Simulation summary

We ran r²SCAN on Sc$_{3}$GeTe$_{2}$(001) surface (Fddd) (18.0-Å-thick slab) and found that its average distance from each atom to its closest neighbor is 2.768 Å, its slab thickness between the outermost nuclei is 16.52 Å and its shortest interatomic distance is 2.688 Å.

We ran SCAN+rVV10 on Ba$_{2}$HgIn (Immm) and found that its computed energy gap is 0.00 eV.

We ran PBEsol on KYTe$_{4}$ (P4/nbm) and found that its VRH shear modulus G is 16.75 GPa, its VRH-averaged elastic modulus E is 42.21 GPa, its elastic constant C$_{11}$ is 65.80 GPa, its elastic constant C$_{12}$ is 38.58 GPa, its elastic constant C$_{13}$ is 11.60 GPa and its elastic constant C$_{33}$ is 35.03 GPa.

We ran r2SCAN+SOC on ZrBi (P2$_{1}$3) and found that its average DOS within approximately ±0.4 eV of the Fermi level is 0.474 states/eV per atom.

We ran PBEsol on a (0001)-oriented film of Pd$_{3}$Cu (approximately 9 Å thick) and found that its lattice parameter a is 5.364 Å, its average distance from each atom to its closest neighbor is 2.662 Å and its vertical distance between the top and bottom atoms is 6.641 Å.

We ran r²SCAN on PdNiTe (Pnma) and found that its computed energy gap is 0.00 eV.

We ran LDA on Al substituting for Ga (site 2 of 2) in In2GeGa2Te5 (Cm) (1 in 6) and found that its average DOS within approximately ±0.4 eV of the Fermi level is 0.369 states/eV per atom.

We ran vdW-DF-C09 on AgAuAl2O4 (P-6m2) and found that its hole eff. mass (directional harmonic avg.) is 0.497 m_e.

In the lab, undoped I (Cmce) shows a band gap of 1.35 eV (electrical and photoconductivity measurements). When Te substituting for I (site 2 of 2) in I (Cmcm) (1 in 32) is calculated with SCAN+rVV10, the computed widest DOS gap near the Fermi level E$_{F}$ is 0.891 eV and the computed electronic gap between occupied and empty levels is 0.202 eV.

We ran HSE06 on Zr$_{6}$AlGa$_{2}$N$_{3}$ (C2/m) and found that its computed energy gap is 0.00 eV.

Experiment gives undoped LuVO4 (I41/amd) a band gap of 3.76 eV (optical absorption). When Ag on the vanadium site (Ag$_\text{V}$) in zircon-type lutetium vanadate (25% Ag doping) is calculated with r2SCANh+SOC, the computed widest DOS gap near the Fermi level E$_{F}$ is 2.612 eV and the computed electronic gap between occupied and empty levels is 1.174 eV.

When B on the C site (B$_\text{C}$) in Mg$_{2}$Ti$_{4}$CN (P$\bar{3}$m1) (1-in-4 replacement) is calculated with r²SCAN, the ΔE$_{sub}$ is 1.52 eV.

When Zr substituting for Nb in cubic perovskite BaNbO3 (Pm-3m) (14.3% Zr) is calculated with PBEsol, the average DOS within approximately ±0.4 eV of the Fermi level is 0.230 states/eV per atom.

We ran PBEsol on a neutral Pd-on-Fe antisite in Fe2Pd6Au (Fmmm) (27-atom cell) and found that its average DOS within approximately ±0.4 eV of the Fermi level is 0.865 states/eV per atom, its spin polarisation near the Fermi level is -36.27 % and its max. atomic spin moment m$_{s}$ is 3.266 Bohr magnetons.

When a neutral missing Sc atom (V$_\text{Sc}$) (15-fold site) in Sc$_{5}$Si$_{3}$ (P6$_{3}$/mcm) (simulation box of 32 atoms) is calculated with r²SCAN, the average outward displacement of the defect's nearest neighbors is 0.012 Å and the largest host-atom relaxation distance is 0.160 Å.

When a neutral Cd interstitial in Cd8SSeTe6 (R3m) (48-atom cell, from the pure elements) is calculated with HSE06 (remark: doubtful: it includes the strain energy of another functional's geometry), the formation enthalpy is 1.95 eV.